According to PET-MAD-S 1.6 (machine-learned potential), HgAl2Se4 in I-4 (on the lattice of HgAl2S4) has an elastic constant C44 of 33.86 GPa, a Poisson's ratio (Hill average) of 0.351, a longitudinal speed of sound in a polycrystal of 4.166 km/s, a transverse speed of sound in a polycrystal of 1.998 km/s and an elastic Debye temperature of 235.9 K.
Experiment gives VB2 (P6/mmm) at ambient pressure a volume of 7.82 Å³/atom (diffraction). According to LDA, AlB2-type VB2 in P6/mmm (at 5 GPa) has a volume of 7.4 Å³/atom.
At the PET-OMat-S (machine-learned potential) level, NbTiN2 in P-6m2, no. 187 (remark: without LO-TO splitting) shows a highest zone-center phonon of 614 cm-1.
According to r2SCAN, AgSrP in P63/mmc, no. 194 has a computed smallest direct gap of 0.587 eV.